Relaxed structures from a DFT study of GaN (P63mc) with Sc on 2.78% of the Ga sites (1.2×10²¹ cm⁻³); periodic array of neutral dopants, at the undoped r2SCAN lattice

They can include metastable forms, forms that only their symmetry keeps from distorting, and reference structures, such as a clean host or a free molecule. Many lattices were held, and may come from another functional.

A doped cell (35 Ga, 36 N and 1 Sc atoms), relaxed in r2SCAN on the undoped crystal's lattice:
72
Lattice="4.7758 -8.2719 0 -4.7758 -8.2719 0 0 0 -10.3689" pbc="T T T"
Ga -3.183 -9.199 -10.368
Ga 0.001 -9.192 -10.367
Ga 0.001 -3.677 -10.368
Ga 0 -14.706 -10.35
N 0 -14.707 -8.38
N -1.601 -11.944 -8.422
N 1.603 -11.944 -8.422
N -3.184 -9.202 -8.422
N 0.001 -9.192 -8.413
N 3.185 -9.203 -8.422
N -1.583 -6.429 -8.422
N 1.584 -6.429 -8.422
N 0.001 -3.677 -8.413
Ga 0.001 -12.839 -7.793
Ga -1.592 -10.111 -7.774
Ga 1.594 -10.111 -7.774
Ga -3.159 -7.368 -7.792
Ga 0.001 -7.353 -7.775
Ga 3.159 -7.369 -7.793
Ga -1.59 -4.596 -7.775
Ga 1.592 -4.596 -7.775
Ga 0.001 -1.84 -7.774
N 0.001 -12.761 -5.858
N -3.092 -7.406 -5.858
N 3.092 -7.407 -5.858
N -1.59 -10.109 -5.824
N 1.591 -10.11 -5.824
N 0 -7.355 -5.824
N -1.593 -4.597 -5.819
N 1.594 -4.597 -5.819
N 0.001 -1.837 -5.819
Sc 0 -14.706 -5.212
Ga -1.597 -11.928 -5.182
Ga 1.598 -11.928 -5.181
Ga -3.169 -9.206 -5.181
Ga 0.001 -9.192 -5.188
Ga 3.17 -9.207 -5.181
Ga -1.571 -6.44 -5.182
Ga 1.572 -6.44 -5.182
Ga 0.001 -3.677 -5.185
N -1.589 -11.949 -3.226
N 1.591 -11.949 -3.225
N -3.183 -9.19 -3.226
N 0.001 -9.191 -3.234
N 3.184 -9.19 -3.225
N -1.592 -6.436 -3.226
N 1.594 -6.436 -3.226
N 0.001 -3.677 -3.233
N 0.001 -14.706 -3.141
Ga 0.001 -12.862 -2.56
Ga -1.589 -10.11 -2.591
Ga 1.591 -10.11 -2.591
Ga -3.178 -7.357 -2.56
Ga 0.001 -7.355 -2.591
Ga 3.179 -7.356 -2.561
Ga -1.59 -4.596 -2.593
Ga 1.592 -4.595 -2.593
Ga 0.001 -1.84 -2.593
N 0.001 -12.863 -0.611
N -1.589 -10.11 -0.641
N 1.591 -10.109 -0.641
N -3.179 -7.356 -0.611
N 0.001 -7.356 -0.641
N 3.181 -7.356 -0.611
N -1.589 -4.595 -0.641
N 1.591 -4.595 -0.641
N 0.001 -1.841 -0.641
Ga -1.597 -11.945 0.001
Ga 1.599 -11.945 0.001
Ga 3.184 -9.199 0.001
Ga -1.585 -6.431 0.001
Ga 1.586 -6.431 0.001
